Calculated properties

| crystal | space group | case | theory | calculated minimum direct energy gap [eV] | measured |
|---|---|---|---|---|---|
| Ba2ZrSnO6 | #123 | -0.5% [100] uniaxial strain | DFT (LDA) | 2.513 | unstrained BaZr0.5Sn0.5O3 (alloy, Pm-3m): band gap = 4.2 eV (UV-vis diffuse reflectance at room temperature) |
| In5AlP6 | P-4m2 | - | DFT-HSE06 | 1.841 | - |
| ScYGaN3 | Cm | - | PBE0 | 3.519 | - |
| Li2GaBO4 | C2/m | - | DFT (LDA) | 3.600 | - |
| CdCl2 (cadmium dichloride) | #58 | - | HSE06@PBE | 4.169 | CdCl2 (R-3m): band gap = 6.4 eV (single crystal, near-normal-incidence reflectance) |
| CaAl2HfO6 | #123 | 6 GPa | HSE06@PBE | 4.799 | - |
| Sr2TiSnO6 | #123 | - | DFT-PBEsol | 3.048 | - |
| Li2HfF6 (lithium hexafluorohafnate) | #162 | - | GW (G₀W₀@PBE) | 11.66 | - |
| Sn2S3Se | - | sheet, biaxial in-plane strain ε = +2% | HSE06@PBE | 2.000 | - |
| MgHgS2 | P-4m2 | -3.6% biaxial strain in the (001) plane | GW (G₀W₀@PBE) | 1.960 | - |
| Mg2ZnO3 | #164 | - | GW (G₀W₀@PBE) | 5.149 | - |
| zinc-blende ZnS | #216 | +2% [111] uniaxial strain | rSCAN | 2.598 | unstrained ZnS (β, F-43m): band gap = 3.6 eV (0 K) |
| B3 magnesium selenide | - | using the AgSe cell parameters | DFT-PBE | 2.609 | unstrained MgSe (zinc blende, F-43m): band gap = 4.05 eV (300 K) |
| Na2HgO2 | #139 | strained +2.4% in shear between [100] and [001] | GW (G₀W₀@PBEsol) | 3.626 | - |
| Sr2ZrTiO6 | #25 | - | WC | 2.846 | - |
| 21R-SiC | R3m | -0.75% uniaxial strain along [0001] | DFT-PBEsol | 2.830 | unstrained SiC (3C, F-43m): smallest direct gap = 6.0 eV (298 K) |